{"formula": "HfSi2C3", "sg": "P3m1", "xc": "LAK", "volume per atom [Å³ per atom]": 12.9}
{"formula": "rock-salt CdO", "xc": "optB88-vdW", "volume per atom [Å³ per atom]": 13.5, "measured": "volume = 12.94 Å³/atom (diffraction)"}
{"formula": "wurtzite ZnSe", "xc": "SevenNet-l3i5 (machine-learned potential)", "volume per atom [Å³ per atom]": 23.7, "measured": "volume = 22.39 Å³/atom (diffraction)"}
{"formula": "TiNbN2", "sg": "P4/mmm", "case": "(110) in-plane biaxial strain of +2.4%", "xc": "LDA", "volume per atom [Å³ per atom]": 10.2}
{"formula": "IrRh", "sg": "P4/mmm", "case": "(001) in-plane biaxial strain of -1.5%", "xc": "PET-OMAD-S (machine-learned potential)", "volume per atom [Å³ per atom]": 13.5}
{"formula": "HfTaAl2", "sg": "P3m1", "xc": "PET-MAD-S 1.6 (machine-learned potential)", "volume per atom [Å³ per atom]": 18.0}
{"formula": "Cd3Pb5O8", "sg": "Imm2", "xc": "PBEsol", "volume per atom [Å³ per atom]": 19.3}
{"formula": "Mg3CdZn2S6", "sg": "Pm", "xc": "r2SCAN", "volume per atom [Å³ per atom]": 22.0}
{"formula": "ordered GaTe0.5S0.5", "sg": "Ima2", "case": "(001) in-plane biaxial strain of -0.75%", "xc": "PBE", "volume per atom [Å³ per atom]": 26.4}
{"formula": "Pb3Sn2O7", "sg": "I4/mmm", "case": "pressurized to 5 GPa", "xc": "PBEsol", "volume per atom [Å³ per atom]": 14.0}
{"formula": "TlO4Cl", "sg": "F-43m", "case": "(001) in-plane biaxial strain of +3%", "xc": "PBE", "volume per atom [Å³ per atom]": 20.4, "measured": "unstrained TlO4Cl (F-43m): volume = 18.36 Å³/atom (diffraction)"}
{"formula": "cubic CsI", "xc": "PET-OMAD-S (machine-learned potential)", "volume per atom [Å³ per atom]": 45.6, "measured": "volume = 47.62 Å³/atom (diffraction)"}